Computed values

compound & symmetry & case & method & result & expt. \\
\hline
pyrochlore indium germanate & - & +1% (001) biaxial strain & r2SCAN meta-GGA & cell volume per atom 10.7 Å^3/atom & unstrained In2Ge2O7 (C2/m): volume = 12.73 Å³/atom (300 K, diffraction) \\
ordered TiSi$_{0.5}$Ge$_{0.5}$ & Pmmm, orthorhombic & at 10 GPa & PET-MAD-S 1.6 (machine-learned potential) & cell volume per atom 14.1 Å^3/atom & - \\
LaBi$_3$O$_8$ & Cm, monoclinic & +4.5% (100) biaxial strain & DFT (PBEsol) & electron band mass 1.62 mₑ & - \\
RuMo & P3m1, trigonal & keeping the RuNi lattice & DFT (PBE) & mean nearest-neighbor separation 2.529 angstrom; mean bond length between the Mo site and its 12 nearest neighbours 2.621 angstrom & - \\